Computed values

[r²SCAN] Co1 Cu2 Pd3 Sn6 (space group P-3m1): average volume per atom = 19.0 A^3/atom
[GGA-PBEsol] Ga2 K1 Na1 O4 (space group P-1): formation enthalpy = -1.83 eV per atom
[GGA-PBEsol] MoAl5 (space group P6322): density of states N(E) averaged over approximately EF ± 0.4 eV = 0.193 states/eV per atom
[GFN1-xTB (tight binding)] PbTe (space group P63/mmc): energy difference ΔE vs. the rock salt (B1) structure = 137.7 meV per atom
[GGA-PBE] As1 Co1 Mn1 (space group P4/nmm), +2% equibiaxial strain in (001) (remark: doubtful): density of states N(E) averaged over approximately EF ± 0.2 eV = 0.374 states/eV per atom, degree of spin polarisation around EF = -13.32 %
[r²SCAN] Ag5 O6 Pb2 (space group P-31m): density of states N(E) averaged over approximately EF ± 0.4 eV = 0.097 states/eV per atom
[MACE-MPA-0 (machine-learned potential)] Mg2ScAl3O8 (space group R-3m) (remark: without LO-TO splitting): maximum zone-center phonon frequency (no LO-TO splitting) = 690 cm^-1
[GGA-PBE] B1 thallium chloride: formation enthalpy = -1.04 eV per atom; vs experiment: TlCl (Pm-3m): formation enthalpy -204.1 kJ/mol (298 K)
[GGA-PBEsol] Fe1 Ni9 Pt2 (space group P4/mmm), uniaxial strain ∥ [001]: -1%: density of states N(E) averaged over approximately EF ± 0.4 eV = 1.295 states/eV per atom, degree of spin polarisation around EF = -54.98 %, maximum local spin moment = 2.846 μB
[GGA-PBEsol] hafnium disulfide (space group Fm-3m): average volume per atom = 19.5 A^3/atom
[GGA-PBE] Ba1 Hf1 O6 Ru1 Sr1 (space group F-43m): crystallographic density Dx = 7.335 g/cc, average nearest-neighbour interatomic distance = 2.188 angstrom, length of lattice vector a = 8.162 angstrom, mean bond length between the Hf site and its 6 nearest neighbours = 2.077 angstrom
[r²SCAN] Ti3VO6 (space group R3) (remark: doubtful): density of states N(E) averaged over approximately EF ± 0.2 eV = 0.204 states/eV per atom, degree of spin polarisation around EF = -91.62 %
[GFN1-xTB (tight binding)] Ga2AlAs3 (space group P3m1), P3m1 order with 17% unlike pairs: average volume per atom = 23.2 A^3/atom
[r²SCAN] PZT 50/50 (space group R3m), +0.5% equibiaxial strain in (0001): average electron effective mass = 1.51 mₑ
[LDA] Al1 In1 N2 (space group P3m1), +1.5% equibiaxial strain in (0001): energy relative to the unstrained structure = 5.656 meV per atom, mean biaxial stress (tension positive) = 4.759 GPa
[GGA-PBEsol] Ga1 In1 P2 (space group P3m1), -2.25% equibiaxial strain in (10-10): average electron effective mass = 0.12 mₑ; vs experiment: Ga1 In1 P2 (alloy, F-43m): electron mass 0.092 m_e (film, optically detected cyclotron resonance)